Calculated properties

At the LDA level, Sc₂Ir₅AlB₂ in P4/mbm (compare: mixture) shows a V_0 (LDA) of 12.83 Å^3/atom and a LDA-calculated formation enthalpy ΔH_f at 0 K of -0.946 eV atom⁻¹.

At the LDA level, Cr₂CoGa in P-3m1 (compare: mixture) shows a V_0 (LDA) of 11.16 Å^3/atom, a LDA-calculated formation enthalpy ΔH_f at 0 K of -0.085 eV atom⁻¹ and a largest magnetic moment on any atom from DFT-LDA of 1.65 Bohr magnetons.

At the LDA level, delta-yttrium dihydride in Fm-3m (compare: elements) shows a V_0 (LDA) of 11.15 Å^3/atom and a LDA-calculated formation enthalpy ΔH_f at 0 K of -0.893 eV atom⁻¹. In the lab, YH2 (Fm-3m) shows a volume of 12.02 Å³/atom (diffraction) and a formation enthalpy of -226 kJ/mol.

At the LDA level, Nb₂Tc in I4/mmm (compare: elements) shows a V_0 (LDA) of 16.00 Å^3/atom and a LDA-calculated formation enthalpy ΔH_f at 0 K of -0.250 eV atom⁻¹.

According to LDA, Ba₃NiPd₅ in P-3m1 (compare: mixture) has a V_0 (LDA) of 19.30 Å^3/atom and a LDA-calculated formation enthalpy ΔH_f at 0 K of -0.538 eV atom⁻¹.

According to LDA, Zr₂Ir₂SbAs in P-4m2 (compare: mixture) has a V_0 (LDA) of 19.43 Å^3/atom and a LDA-calculated formation enthalpy ΔH_f at 0 K of -0.933 eV atom⁻¹.

At the LDA level, CeCoB₄ in Pbam (compare: structure) shows a V_0 (LDA) of 9.46 Å^3/atom, a LDA-calculated formation enthalpy ΔH_f at 0 K of -0.555 eV atom⁻¹ and a largest magnetic moment on any atom from DFT-LDA of 0.00 Bohr magnetons.

According to LDA, NaCl-type hafnium carbide (compare: elements) has a V_0 (LDA) of 11.95 Å^3/atom and a LDA-calculated formation enthalpy ΔH_f at 0 K of -1.018 eV atom⁻¹. Experiment gives it a formation enthalpy of -230.1 kJ/mol, or -1.192 eV/atom (298 K).

According to LDA, TiTa₂VCr₅ in P-3m1 (compare: elements) has a V_0 (LDA) of 13.12 Å^3/atom and a LDA-calculated formation enthalpy ΔH_f at 0 K of -0.132 eV atom⁻¹.

According to LDA, Na5LiB6O12 in C2 (compare: mixture) has a V_0 (LDA) of 8.00 Å^3/atom and a LDA-calculated formation enthalpy ΔH_f at 0 K of -2.528 eV atom⁻¹.

At the LDA level, Ba2NiThO6 in Fm-3m (compare: mixture) shows a V_0 (LDA) of 13.68 Å^3/atom and a LDA-calculated formation enthalpy ΔH_f at 0 K of -2.819 eV atom⁻¹.

According to LDA, Li₄CoFeS₄ in P1 (compare: mixture) has a V_0 (LDA) of 14.03 Å^3/atom, a LDA-calculated formation enthalpy ΔH_f at 0 K of -0.903 eV atom⁻¹ and a largest magnetic moment on any atom from DFT-LDA of 1.36 Bohr magnetons.

At the LDA level, HfZr2Se4 in Pnnm (compare: mixture) shows a V_0 (LDA) of 21.11 Å^3/atom and a LDA-calculated formation enthalpy ΔH_f at 0 K of -1.394 eV atom⁻¹.

According to LDA, Ti₂NiB₂ in Cmmm (compare: mixture) has a V_0 (LDA) of 10.01 Å^3/atom, a LDA-calculated formation enthalpy ΔH_f at 0 K of -0.824 eV atom⁻¹ and a largest magnetic moment on any atom from DFT-LDA of 0.00 Bohr magnetons.

According to LDA, Tl₂RaGeTe₄ in P-42₁c (compare: mixture) has a V_0 (LDA) of 32.70 Å^3/atom and a LDA-calculated formation enthalpy ΔH_f at 0 K of -0.537 eV atom⁻¹.

At the LDA level, Ta₂Ni₃CuGa₂ in Pn-3m (compare: mixture) shows a V_0 (LDA) of 12.67 Å^3/atom and a LDA-calculated formation enthalpy ΔH_f at 0 K of -0.297 eV atom⁻¹.

At the LDA level, LaCo4B in P6/mmm (compare: mixture) shows a V_0 (LDA) of 12.03 Å^3/atom, a LDA-calculated formation enthalpy ΔH_f at 0 K of -0.243 eV atom⁻¹ and a largest magnetic moment on any atom from DFT-LDA of 1.46 Bohr magnetons.

According to LDA, Os₃CuAl₆ in P4/mmm (compare: mixture) has a V_0 (LDA) of 13.25 Å^3/atom and a LDA-calculated formation enthalpy ΔH_f at 0 K of -0.478 eV atom⁻¹.

At the LDA level, Ca₁₁La₃Sm₂O₁₄ in P4mm (compare: mixture) (remark: 4f levels left out) shows a V_0 (LDA) of 14.71 Å^3/atom and a LDA-calculated formation enthalpy ΔH_f at 0 K of -3.056 eV atom⁻¹.

According to LDA, NbPt₃Si in P4/nmm (compare: mixture) has a V_0 (LDA) of 15.20 Å^3/atom and a LDA-calculated formation enthalpy ΔH_f at 0 K of -0.752 eV atom⁻¹.

According to LDA, B8 magnesium telluride (compare: structure) has a V_0 (LDA) of 24.99 Å^3/atom and a LDA-calculated formation enthalpy ΔH_f at 0 K of -0.862 eV atom⁻¹. In the lab, MgTe (P63mc) shows a volume of 32.42 Å³/atom (diffraction). In the lab, MgTe (phase not stated) shows a formation enthalpy of -50 kcal/mol (298 K).